{"compound": "SrYScTe4", "space_group": "P2/m", "method": "DFT-HSE06", "energy of formation [eV/atom]": -1.7}
{"compound": "InGaAlAs3", "space_group": "Cm", "method": "DFT-HSE06", "volume [Å³/atom]": 25}
{"compound": "LaNbAl4", "space_group": "F-43m", "method": "DFT-HSE06", "longitudinal speed of sound in a polycrystal [km/s]": 5.537, "transverse speed of sound in a polycrystal [km/s]": 2.787, "elastic Debye temperature [K]": 348.1}
{"compound": "SnGe4C", "space_group": "I-4m2", "system": "biaxial ε∥ = +0.75%, (001) plane", "method": "PBEsol+SOC", "remark": "doubtful: the average over energy may be far from the value at the Fermi level itself, and can even change the other way", "density of states within about 0.2 eV of the Fermi level [states/eV per atom]": 0.208}
{"compound": "dehydroxylated pyrophyllite (Al2Si4O11)", "method": "r2SCAN+D3(BJ)", "volume [Å³/atom]": 13, "measured": "volume = 13.06 Å³/atom (diffraction)"}
{"compound": "In4AlN5", "space_group": "R3m", "method": "DFT-HSE06", "computed smallest direct gap [eV]": 0.973}
{"compound": "CaCd4Zn2", "space_group": "I4/mmm", "method": "HISS", "volume [Å³/atom]": 21}
{"compound": "GaAlN2", "space_group": "P4/mmm", "system": "at 12 GPa", "method": "DFT-r2SCAN", "lowest optical phonon at the zone centre (negative if imaginary) [cm⁻¹]": 251.6}
{"compound": "Sr4PbSe5", "space_group": "I4/m", "method": "DFT-r2SCAN", "volume [Å³/atom]": 31}
{"compound": "SrNi2F6", "space_group": "P-31m", "method": "DFT (LDA)", "net moment [μB/atom]": 0.4}
{"compound": "TiMoCN", "space_group": "P-6", "method": "r2SCAN+SOC", "energy of formation [eV/atom]": -0.6}
{"compound": "Y4SbS3", "space_group": "I4/mmm", "method": "BEEF-vdW", "volume [Å³/atom]": 24}
{"compound": "MgYPdAg", "space_group": "F-43m", "method": "SevenNet-0 (machine-learned potential)", "remark": "without LO-TO splitting", "top optical phonon [cm-1]": 198}
{"compound": "PtCd2", "space_group": "Fm-3m", "method": "SCAN", "density of states within about 0.2 eV of the Fermi level [states/eV per atom]": 0.289, "mean Fermi velocity [10⁵ m/s]": 10.92}
{"compound": "MnSnAl", "space_group": "P4_2/mmc", "method": "SevenNet-l3i5 (machine-learned potential)", "energy of formation [eV/atom]": -0.1}
{"compound": "LaY3Rh4", "space_group": "Cm", "method": "N12", "volume [Å³/atom]": 21}
{"compound": "NiRhF6", "space_group": "R-3", "system": "+1.2% biaxial strain in the (0001) plane", "method": "DFT-PBEsol", "density of states within about 0.2 eV of the Fermi level [states/eV per atom]": 0.754, "spin polarisation near the Fermi level [%]": -63.46, "largest spin moment on one atom [μB]": 1.744, "energy relative to the unstrained cell [meV/atom]": 0.476, "mean in-plane stress, positive in tension [GPa]": 0.593}
{"compound": "Co3PtGeSi3", "space_group": "R3", "method": "DFT-PBEsol", "bulk modulus [GPa]": 217}
{"compound": "Gd2S3-type Sc2O3", "space_group": "Pnma", "method": "DFT-r2SCAN", "lowest optical phonon at the zone centre (negative if imaginary) [cm⁻¹]": 94.06, "mean electronic relative permittivity": 5.148, "long-wavelength refractive index (mean over directions)": 2.269, "measured": "Sc2O3 (Ia-3): electronic permittivity = 4 (from n squared), refractive index = 1.91"}
{"compound": "CsRbH2", "space_group": "R3m", "method": "DFT-HSE06", "energy of formation [eV/atom]": -0.2}
{"compound": "Hg5S2Se3", "space_group": "R3m", "method": "DFT-PBEsol", "volume [Å³/atom]": 27}
{"compound": "AlGaSb2O8", "space_group": "P2", "system": "biaxial ε∥ = -1%, (001) plane", "method": "DFT-HSE06", "computed band gap [eV]": 3.8}
{"compound": "InSb", "space_group": "P4/nmm", "method": "HSE06+D3(BJ)", "remark": "without LO-TO splitting", "top optical phonon [cm-1]": 163, "measured": "InSb (zincblende, F-43m): highest zone-centre phonon = 179.6 cm⁻¹ (300 K, polarized micro-Raman)"}
{"compound": "MgIrZn2", "space_group": "I4/mmm", "method": "rSCAN", "density of states within about 0.2 eV of the Fermi level [states/eV per atom]": 0.335, "mean Fermi velocity [10⁵ m/s]": 7.223}